Simulation summary

Within LDA, lanthanum scandium aluminum oxide (La2ScAlO6) (No. 12) (on the lattice of La2LuAlO6) is found to have a hole effective mass mh* harmonically averaged over directions of 1.372 mₑ.
Within PBE, gallium aluminum arsenide (GaAlAs2) (No. 160) (on the lattice of GaAlP2) is found to have an avg. NN distance rNN of 2.383 angstrom and a ⟨dNN⟩ (As site, 4-fold coordination) of 2.384 angstrom.
Within MACE-MPA-0 (machine-learned potential), GaInB2N4 (P2/m) is found to have a bulk modulus K of 131 GPa.
Within rVV10, Mo2SSeTe2 (Cm) is found to have a lattice parameter a of 27.72 angstrom, a unit-cell edge length b of 3.440 angstrom, a lattice constant c of 5.937 angstrom, a volumetric mass density of 6.669 g/cm3, an avg. NN distance rNN of 2.569 angstrom and a β angle of the conventional unit cell of 100.9 degrees.
Within PBEsol, the V-Pd-Cu-Mg compound V3PdCu3Mg (No. 99) (-1.2% biaxial strain in the (001) plane) (remark: doubtful: the average over energy may be far from the value at the Fermi level itself, and can even change the other way) is found to have a DOS within ~0.2 eV of EF of 0.614 states/eV per atom.
Within HSE06@PBE, lithium bismuth iodide (LiBiI4) (No. 74) is found to have a calculated direct gap Eg,dir of 2.651 eV.
SiC3 (Pmm2) (at 4 GPa) was studied in PBE+D3(BJ), where its atomic volume equals 10.7 A^3/atom.
Experiment gives Ga3AlN4 (alloy, P63mc) a band gap of 3.95 eV (film, 106 nm, 300 K, spectroscopic ellipsometry). Within r²SCAN, Ga3AlN4 (P3m1) (+1% biaxial strain in the (0001) plane) is found to have a calculated direct gap Eg,dir of 2.745 eV.
Within PBE, Pd3Au3In2 (R-3m) is found to have a volumetric mass density of 13.30 g/cm3, an avg. NN distance rNN of 2.784 angstrom, a lattice parameter a of 4.621 angstrom, a lattice constant c of 23.09 angstrom and a ⟨dNN⟩ (In site, 10-fold coordination) of 2.917 angstrom.
Ge5HfN8 (No. 166) was studied in PBE, where its calculated E_gap equals 0.94 eV.
An ultrathin sheet of nickel oxide (NiO) (-0.8% uniaxial strain in its plane, at right angles to a shortest lattice vector) was studied in PBE, where its total magnetic moment per atom equals 0.58 μB/atom.
Within PBEsol, Sn3Ge3N8 (No. 44) is found to have a volumetric mass density of 7.008 g/cm3, an avg. NN distance rNN of 1.996 angstrom, a lattice parameter a of 6.102 angstrom, a unit-cell edge length b of 6.161 angstrom, a lattice constant c of 8.648 angstrom and a mean first-shell distance at the Sn site of 2.120 angstrom.